Simulation summary

InAlSi in F4̄3m by DFT (PBEsol) → near-Fermi-level density of states (DOS, window half-width ≈ 0.2 eV) 0.236 states/eV per atom, mean Fermi velocity ⟨vF⟩ 9.713 10⁵ m/s, elastic tensor component C11 58.35 GPa, elastic tensor component C12 58.70 GPa, elastic tensor component C44 -5.70 GPa
B1 strontium sulphide by DFT (PBE) → B0 49 GPa [experiment: bulk modulus 58 GPa (powder)]
TaNbN in P4/nmm by DFT-LDA → enthalpy of formation -1.12 eV atom⁻¹
Ti3Pt in Pm-3n by DFT-LDA → calculated band gap Eg 0.00 eV [experiment: band gap 0 eV (a metal, no gap)]
D022 NbGa₃, +1.5% biaxial strain parallel to (001), zero out-of-plane strain by DFT (PBEsol) → phonon-limited basal-plane resistivity at 300 K 26.35 μΩ·cm, 300 K lattice-scattering resistivity along c 27.21 μΩ·cm, electron-phonon coupling parameter 0.123, electronic mean free path ℓ at 300 K 22.50 nm
antifluorite lithium sulphide in Fm3̄m, pressure: 6 GPa by AM05 → calculated band gap Eg 3.19 eV
antifluorite dimagnesium germanide, pressure: 4.5 GPa by DFT (PBE) (remark: without LO-TO splitting) → highest Γ-point phonon frequency 274 1/cm
face-centered cubic platinum, +1.2% (001) biaxial strain by GFN1-xTB (tight binding) → volume 17.3 A^3/atom [experiment: unstrained Pt (Fm-3m): volume 15.08 Å³/atom (diffraction)]
zinc-blende cadmium(II) telluride, +1.6% strain applied along the [110] axis by DFT (PBEsol) → Hill-averaged shear modulus GH 14.10 GPa, Hill-averaged Young's modulus 37.90 GPa, ΔE vs. the undeformed cell 1.005 meV atom⁻¹, longitudinal stress in uniaxial tension (+) or compression (−) 0.622 GPa, VRH Poisson's ratio 0.344 [experiment: unstrained CdTe (F-43m): shear modulus 13.9 GPa (polycrystal), Young's modulus 36.5 GPa (polycrystal, 298 K, hot-pressed), Poisson's ratio 0.4]
AlBN₂ in P4̄m2 by MACE-MPA-0 (machine-learned potential) → volume 8.1 A^3/atom
cubic zinc telluride by r2SCAN meta-GGA → volume 28.6 A^3/atom [experiment: volume 28.22 Å³/atom (diffraction)]
zinc-blende gallium(III) arsenide, +2.4% strain applied along the [110] axis by GFN1-xTB (tight binding) (remark: without LO-TO splitting) → highest Γ-point phonon frequency 214 1/cm [experiment: unstrained GaAs (F-43m): highest zone-centre phonon 269 cm⁻¹ (far-infrared ellipsometry)]